DFT results

MoSi3C4 (Pmm2)
functional: LDA
density of states within about 0.4 eV of the Fermi energy: 0.304 states/eV per atom

HfZrCS (P-3m1), neutral C vacancy (next to 6 Hf), 32-atom cell, from the pure elements
functional: HSE06
remark: doubtful: it includes the strain energy of another functional's geometry
E_f: 3.55 eV

TiSiO4 (F-43m), vanadium on the Si site, 1/4 substitution
functional: rSCAN
total spin moment per cell: 1 Bohr magnetons
maximum local spin moment: 0.665 Bohr magnetons

NaRbTeBr6 (11-20) (P312), 3.7 Å thick film
functional: PBEsol
surface energy σ: 0.24 J/m²

BeNa2GeAs2 (P3m1)
functional: r2SCAN
lattice constant a: 3.791 Å
length of lattice vector c: 10.26 Å

scheelite-type VTmO4
functional: PET-OMat-S (machine-learned potential)
remark: without LO-TO splitting
maximum zone-center phonon frequency (no LO-TO splitting): 805 cm^-1
experiment: VTmO4 (I41/amd): highest zone-centre phonon = 894 cm⁻¹ (Raman)

Mg3HfMn2N6 (C2/m)
functional: PBEsol
remark: not the ground state
v_t (polycrystal): 4.833 km/s
Θ_D (elastic): 746.0 K

Si4GeSn3 (R3), V_Si× (next to 1 Ge and 3 Sn), 32-atom supercell
functional: PBEsol
density of states within about 0.4 eV of the Fermi energy: 0.333 states/eV per atom

Ti12Al6CN5 (P-31m)
functional: r2SCAN+rVV10
density of states within about 0.4 eV of the Fermi energy: 0.428 states/eV per atom

Pd-Bi compound Pd2Bi (P-62m), (10-10) surface, 6.7 Å thick film
functional: r2SCAN
mean distance to the closest neighbouring atom: 2.712 Å
vertical distance between the film's topmost and bottommost nuclei: 4.639 Å
min. internuclear distance: 2.674 Å

Ga4In3AsSb6 (P1), Ga_In× (site 3 of 3), 28-atom host supercell, chemical potentials taken from the elemental phases
functional: r2SCAN
E_f: -0.03 eV

strontium magnesium germanide (SrMgGe) (Pnma), (001) surface, 12.7 Å thick film
functional: r2SCAN+D3(BJ)
E_vac − E_VBM: 2.26 eV

MgZn2S2Se (P3m1), neutral Mg vacancy (next to 4 S), 48-atom cell
functional: DD-r2SCANH
remark: doubtful
total spin moment per cell: 2 Bohr magnetons

cadmium mercury zinc sulfide (Cd2HgZn5S8) (Cm)
functional: PBEsol
formation energy per atom: -0.68 eV per atom

chromium indium aluminum carbide (Cr4InAlC2) (P-6m2), V_Cr× (site 2 of 2), 32-atom host supercell, chemical potentials taken from the elemental phases
functional: MACE-MPA-0 (machine-learned potential)
E_f: 1.84 eV

Pd3HfTe7Se (P3m1), Pb_Pd (site 3 of 3), 1/9 substitution
functional: r2SCAN+rVV10
ΔE_sub: 0.79 eV

B-Ta2O5 (001) (C2/c), 8.0 Å thick film
functional: rMGGAC
E_vac − E_VBM: 8.76 eV

magnesium cadmium indium oxide (MgCdIn4O8) (C2/m), V_In× (4-fold site), 28-atom supercell
functional: HSE06
remark: doubtful
theoretical largest spacing between adjacent energy levels near the Fermi level: 0.997 eV

Y-Zn-Sn compound YZnSn2 (P4/nmm), (100) surface, 8.6 Å thick film
functional: r2SCAN
electron work function: 3.93 eV

calcium silver gallium sulfide (CaAg2GaS4) (I-42m), (100) surface, 16.9 Å thick film
functional: r2SCAN
theoretical E_gap: 0.00 eV

CaPd2Ga3 (P6/mmm)
functional: r2SCAN
lattice constant a: 5.387 Å
length of lattice vector c: 4.220 Å

MgTl2SnTe4 (I-42m), neutral Sn vacancy, 32-atom cell, from the pure elements
functional: HSE06
E_f: 2.42 eV

Mn6BGe2 (P-62m)
functional: PBEsol
formation energy per atom: -0.21 eV per atom

HfIn2 (Cmmm), (010) surface, 6.7 Å film
functional: r2SCAN+SOC
remark: doubtful: it includes the strain energy of another functional's geometry
surface energy σ: 1.25 J/m²

SrLaAgIn, (110) film, about 8 Å thick, with Ga for the outermost In
functional: HISS+SOC
theoretical E_gap: 0.00 eV

AgAl7 (R-3m), (11-20) surface, 7.2 Å film
functional: r2SCAN+D3(BJ)-ATM
density of states within about 0.2 eV of the Fermi energy: 0.353 states/eV per atom

Hf-Cu compound HfCu2 (I4/mmm)
functional: v2-sregTM
density of states within about 0.2 eV of the Fermi energy: 0.485 states/eV per atom
mean Fermi speed: 2.779 10⁵ m/s

Pt-Ni-Ga compound Pt4Ni3Ga (I4/mmm), (100) surface, 3.8 Å thick film
functional: PBEsol
surface energy σ: 2.25 J/m²

silver zinc aluminum sulfide (AgZn2AlS4) (I-42m), Cd_Zn, 1/8 substitution
functional: r2SCAN
ΔE_sub: 0.35 eV

BaSrW2O8 (I-4m2), (100) surface, 11.8 Å film
functional: HSE06
mean distance to the closest neighbouring atom: 1.905 Å
vertical distance between the film's topmost and bottommost nuclei: 10.60 Å
min. internuclear distance: 1.740 Å

Y-Pt-Cu compound YPt2Cu (P4/mmm), Y_Pt×, 32-atom host supercell, chemical potentials taken from the elemental phases
functional: r2SCAN
E_f: 2.45 eV

VTa2NbC4 (R3m), (11-20) surface, 6.2 Å film
functional: PBEsol
surface energy σ: 3.49 J/m²